compound & space group & theory & remark & V/N [Å³/atom] & experiment \\
\hline
zircon-type ScPO4 & I41/amd & DFT (LDA) & - & 10.1 & volume = 10.43 Å³/atom (diffraction) \\
body-centered cubic gold & - & DFT-PBE & doubtful & 18.0 & Au (Fm-3m): volume = 16.96 Å³/atom (diffraction) \\
Tl9ScLa2 & #164 & DFT-PBEsol & - & 26.4 & - \\
Ga2AgLiTe4 & #82 & DFT-PBEsol & - & 29.5 & - \\
niobium tetratelluride (NbTe4) & #124 & PET-OMat-S (machine-learned potential) & - & 30.0 & volume = 28.88 Å³/atom (diffraction) \\
ReMoP2As2 & P1 & MACE-MPA-0 (machine-learned potential) & - & 15.5 & - \\
LiF & Pm-3m & DFT-PBEsol & - & 8.0 & LiF (Fm-3m): volume = 8.17 Å³/atom (diffraction) \\
Ti2CTe2 & Fmmm & rev-vdW-DF2 & - & 22.4 & - \\
AlIn & P4/mmm & DFT-PBE & - & 22.2 & - \\
AlGaInP3 & #156 & PET-OMAD-S (machine-learned potential) & - & 21.9 & - \\
K3CsI2Br2 & #139 & PBEsol+D3(BJ) & - & 40.7 & - \\
perovskite potassium bismuthate & - & DFT-r2SCAN & - & 14.8 & - \\